Computed values

* Ga₂InSb₃ in P3m1, #156: PET-MAD-S 1.6+D3(BJ) (machine-learned potential) shear modulus (Hill average) 26.05 GPa, Young's modulus (Hill average) 66.16 GPa, elastic constant C11 85.42 GPa, elastic constant C12 31.31 GPa, elastic constant C13 23.84 GPa, elastic constant C33 102.5 GPa
* Al₃PAsSb in Imm2, #44: PET-MAD-S 1.6 (machine-learned potential) shear modulus (Hill average) 36.80 GPa, Young's modulus (Hill average) 92.69 GPa, Poisson's ratio (Hill average) 0.259, Vickers hardness (empirical estimate) 5.557 GPa, longitudinal speed of sound in a polycrystal 5.657 km/s, transverse speed of sound in a polycrystal 3.225 km/s
* Ga3Al2PAs4 in R3m: MACE-MPA-0+D3(BJ) (machine-learned potential) shear modulus (Hill average) 37.49 GPa, Young's modulus (Hill average) 97.68 GPa, elastic constant C11 141.2 GPa, elastic constant C12 58.34 GPa, elastic constant C13 48.62 GPa, elastic constant C33 149.3 GPa
* GaAs, on the lattice of GaP: MACE-MPA-0+D3(BJ) (machine-learned potential) shear modulus (Hill average) 33.94 GPa, Young's modulus (Hill average) 92.91 GPa, elastic constant C11 141.0 GPa, elastic constant C12 106.5 GPa, elastic constant C44 53.22 GPa, Poisson's ratio (Hill average) 0.369 [measured: unstrained GaAs (F-43m): shear modulus = 46.6 GPa, Young's modulus = 116 GPa, C12 = 56.6 GPa (298 K), Poisson's ratio = 0.24; unstrained GaAs (zinc blende, F-43m): C44 = 59.4 GPa; unstrained GaAs (zincblende, F-43m): C11 = 118.1 GPa (single crystal, pure)]